| Crystal | Space group | Case | Method | Remark | Bulk modulus [GPa] | expt. |
|---|---|---|---|---|---|---|
| Heusler Co<sub>2</sub>FeIn | Fm-3m, #225 | - | BEEF-vdW | - | 150 | - |
| IrYF6 | R-3 | - | SevenNet-0 (machine-learned potential) | - | 17 | - |
| Zr₄PbCdC₂ | P6̄m2 | - | PET-MAD-S 1.6 (machine-learned potential) | - | 99 | - |
| Hg6S5Se | C222 | - | PET-OMat-S (machine-learned potential) | - | 48 | - |
| Co<sub>3</sub>Mn<sub>2</sub>Si | P6<sub>3</sub>/mmc, #194 | - | r²SCAN | - | 163 | - |
| Lu<sub>3</sub>Pb<sub>7</sub> | Cmmm, #65 | - | HSE06 | - | 54 | - |
| InPTeZn | R3m, #160 | - | BLYP | - | 42 | - |
| MnMoTa<sub>2</sub> | Fm-3m, #225 | - | r²SCAN | - | 242 | - |
| rock-salt SeY | Fm-3m, #225 | - | r²SCAN | - | 85 | bulk modulus 82 GPa (powder, high-pressure energy-dispersive XRD) |
| S<sub>4</sub>Sc<sub>3</sub> | C2/m, #12 | - | PET-OMat-S (machine-learned potential) | - | 62 | - |
| AuScTe<sub>2</sub> | I-42d, #122 | - | SevenNet-l3i5 (machine-learned potential) | - | 50 | - |
| CsKGe2Bi2 | P3m1 | - | PBEsol | - | 25 | - |
| CuPdSSbSe | Cmc2<sub>1</sub>, #36 | - | SevenNet-0 (machine-learned potential) | - | 66 | - |
| AsC<sub>2</sub>MgTa<sub>4</sub> | P-6m2, #187 | - | r²SCAN | - | 156 | - |
| Y2WMoGe2C | Cm | - | SevenNet-0 (machine-learned potential) | - | 113 | - |
| TaNiCo4 | F-43m | - | r²SCAN | doubtful | 213 | - |
| Te<sub>2</sub>Zr | P6<sub>3</sub>mc, #186 | - | HSE06+D3(BJ) | - | 35 | - |
| YRh2GaGe | P4/nmm | on the lattice of YRh2GaSi | r²SCAN | - | 173 | - |
| CdSe | P6<sub>3</sub>/mmc, #194 | - | optB88-vdW | - | 62 | CdSe (P63mc): bulk modulus 53.4 GPa |
| Co<sub>2</sub>Lu<sub>3</sub>Zn | P4/mmm, #123 | on the lattice of Y3Co2Zn | r²SCAN | - | 53 | - |
| O<sub>6</sub>RuSr<sub>2</sub>Ti | Fm-3m, #225 | - | PBEsol | - | 190 | - |
| PdSc<sub>2</sub>Zr | P4/mmm, #123 | - | vdW-DF-cx | - | 95 | - |
| MnCu5Sb | P4/mmm | - | SevenNet-l3i5 (machine-learned potential) | - | 84 | - |
| As<sub>3</sub>Na<sub>4</sub>PTl<sub>4</sub> | P1, #1 | - | PET-OMAD-S (machine-learned potential) | - | 25 | - |
| La6Sb3PSe2 | C2/m | - | PBEsol | - | 66 | - |
| Fe<sub>2</sub>InSi | P4/mmm, #123 | - | PBEsol | - | 153 | - |
| CdPt2Al | P4/mmm | - | r²SCAN | - | 173 | - |
| HfSc2Cu | P4/mmm | - | PET-OMat-S (machine-learned potential) | - | 78 | - |
| Ag<sub>6</sub>O<sub>6</sub>Se | R-3, #148 | - | SevenNet-0 (machine-learned potential) | doubtful: it relaxed to a cell whose proportions differ from the given one's by over 8% | 59 | - |
| MgSe<sub>2</sub>V | C2/m, #12 | - | PBEsol | - | 77 | - |
| MgTe<sub>2</sub>Zr | P6<sub>3</sub>/mmc, #194 | - | PET-OMat-S (machine-learned potential) | - | 60 | - |
| GaN<sub>5</sub>Sc<sub>2</sub>Y<sub>2</sub> | R-3m, #166 | on the lattice of Sc2In2GaN5 | r²SCAN | - | 252 | - |